First-principles data

| compound | symmetry | case | method | remark | result | experimental value |
|---|---|---|---|---|---|---|
| BiSiTe3 | P21/m, no. 11 | - | DFT-LDA | doubtful | density of states within about 0.2 eV of the Fermi level 0.346 states/eV per atom | - |
| Mn2Ni3Pt2V3 | P4/mmm, no. 123 | - | DFT (PBEsol) | - | lowest optical phonon at the zone centre (negative if imaginary) 53.11 cm⁻¹ | - |
| FeHfHg4 | F-43m, no. 216 | - | PBEsol+DMFT | - | largest lasting moment of a d shell in the paramagnet 2.233 μB; largest instantaneous moment of a d shell 2.532 μB | - |
| C23H11F5O2S2 | P-1, no. 2 | 2 GPa | rVV10 | - | lattice constant a 7.830 Å; lattice constant b 9.586 Å; lattice constant c 11.94 Å; density 1.935 g/cm³; mean distance to the nearest neighbour 1.261 Å; shortest distance from C to its first shell of neighbours 1.081 Å | C23H11F5O2S2 (P-1): a = 8.326, b = 9.951, c = 12.787 Å (293 K, X-ray diffraction, on the paper's own axes) |
| ordered Ga0.2Al0.8As0.8Sb0.2 | I-4m2, no. 119 | - | r2SCAN meta-GGA | - | volume 24 Å³/atom | - |
| AlAuBa | Pnma, no. 62 | - | DFT (PBEsol) | - | formation energy -0.5 eV/atom | - |
| STe5Zn6 | P3m1, no. 156 | biaxially strained by +1.5% in the (10-10) plane | r2SCAN meta-GGA | - | energy relative to the unstrained cell 3.633 meV/atom; mean in-plane stress, positive in tension 1.467 GPa | - |
| RuN3O3Br | P63mc | - | rVV10 | - | elastic constant C11 20.22 GPa; elastic constant C12 7.77 GPa; elastic constant C13 6.95 GPa; elastic constant C33 26.51 GPa; elastic constant C44 0.10 GPa | - |
| CN | Pnnm | at 16 GPa | rSCAN | - | hole mass (harmonic mean over directions) 0.646 m_e | - |
| AsCs2F6K | Fm-3m, no. 225 | - | PBEsol+D3(BJ) | - | Poisson's ratio (Hill average) 0.305; longitudinal speed of sound in a polycrystal 3.966 km/s; transverse speed of sound in a polycrystal 2.101 km/s; elastic Debye temperature 262.8 K | - |
| ClN3Pb | P21/m, no. 11 | - | DFT (PBEsol) | - | refractive index at 193 nm 1.605; extinction coefficient at 193 nm 1.736; long-wavelength refractive index (mean over directions) 2.348 | - |
| Co | R-3m, no. 166 | - | WC | - | density of states within about 0.2 eV of the Fermi level 0.928 states/eV per atom; mean Fermi velocity 3.398 10⁵ m/s; spin polarisation near the Fermi level -67.65 %; largest spin moment on one atom 1.703 μB | Co (P63/mmc): ordered moment 1.72 μB (for Co, 0 K, neutron diffraction) |
| Al5CoHf | P4/mmm, no. 123 | - | PBEsol+DMFT | - | largest lasting moment of a d shell in the paramagnet 0.000 μB; largest instantaneous moment of a d shell 1.297 μB; mass enhancement of the quasiparticles 1.072 | - |
| Al3Ce2Pt4Zn | P-4m2, no. 115 | with the lattice vectors of Ce2Pt4ZnSn3 | DFT (PBEsol) | - | largest spin moment on one atom 0.763 μB; density of states within about 0.2 eV of the Fermi level 2.092 states/eV per atom; spin polarisation near the Fermi level 59.16 % | - |
| rocksalt SY | Fm-3m, no. 225 | - | HSE06 hybrid DFT | - | volume 21 Å³/atom | volume 20.65 Å³/atom (diffraction) |
| Bi2Po3 | R-3m, no. 166 | - | PET-MAD-S 1.6+D3(BJ) (machine-learned potential) | without LO-TO splitting | highest zone-center phonon 110 cm-1 | - |
| As3N5 | C2/c, no. 15 | 20 GPa | DFT (PBEsol) | - | hole mass (harmonic mean over directions) 1.002 m_e | - |
| HgMoF6 | Fm-3m | - | vdW-DF2 | - | energy relative to the R-3 structure 69.48 meV/atom | - |
| GeNb3Ni2Si3 | Cm, no. 8 | - | HSE06 hybrid DFT | - | calculated band gap 0.0 eV | - |
| AgSnBi | I4mm | - | rVV10 | without LO-TO splitting | highest zone-center phonon 97 cm-1 | - |
| B2FeIrLu | I-4m2, no. 119 | - | DFT-LDA | - | formation energy -0.6 eV/atom | - |
| CdSnN2 | I41/amd | - | DFT (PBEsol) | - | elastic constant C33 179.7 GPa; elastic constant C44 89.27 GPa; Poisson's ratio (Hill average) 0.292; longitudinal speed of sound in a polycrystal 5.467 km/s; transverse speed of sound in a polycrystal 2.964 km/s; elastic Debye temperature 419.9 K | - |
| Mg2S5Se2Sn5 | R3m, no. 160 | biaxially strained by -1.6% in the (10-10) plane | DFT (PBEsol) | - | volume 22 Å³/atom | - |
| K2Li2HfSe4 | C2/m | - | PET-OMAD-S+D3(BJ) (machine-learned potential) | without LO-TO splitting | highest zone-center phonon 451 cm-1 | - |
| Co3In3Pt2 | P-62m, no. 189 | - | PET-OMat-S (machine-learned potential) | - | volume 17 Å³/atom | - |
| BaFeO5Sr2 | Immm, no. 71 | collinear AFM, moments changing sign from one (001) plane to the next | r2SCAN meta-GGA | - | volume 15 Å³/atom | - |
| ThSi2-type Si2Y | - | biaxially strained by +1% in the (110) plane | r2SCAN meta-GGA | - | density of states within about 0.2 eV of the Fermi level 0.399 states/eV per atom; energy relative to the unstrained cell 2.001 meV/atom; mean in-plane stress, positive in tension 1.665 GPa | - |
| CdPd3 | Pm-3m, no. 221 | - | PET-OMAD-S (machine-learned potential) | - | volume 15 Å³/atom | - |
| CoRh2Se4 | C2/m, no. 12 | - | r2SCAN meta-GGA | - | magnetic moment 0.4 μB/atom | - |
| Hf2N2Se | Immm, no. 71 | - | optB86b-vdW | without LO-TO splitting | highest zone-center phonon 672 cm-1 | - |
| ordered Sr0.5Ca0.5Sn0.5Ge0.5Se2 | P-1, no. 2 | - | DFT (PBEsol) | doubtful: it relaxed to a cell whose proportions differ from the given one's by over 8% | formation energy -1.1 eV/atom | - |
| CaFO | C2/m, no. 12 | biaxially strained by +2.4% in the (001) plane | r2SCAN meta-GGA | doubtful | hole mass (harmonic mean over directions) 7.454 m_e | - |